Computed values

formula  symmetry  case  theory  remark  result  lab value
MnSe  R-3m, rhombohedral  -1% (11-20) biaxial strain  DFT (PBEsol)  doubtful: the gap is so narrow that the bands may be inverted  harmonic mean of the directional hole effective masses 0.170 m_0  -
β-quartz SiO2  -  uniaxial strain ε = +1% along [1-100]  BKS (force field)  -  volume 14 Å^3/atom  unstrained SiO2 (P6222): volume 13.23 Å³/atom (diffraction)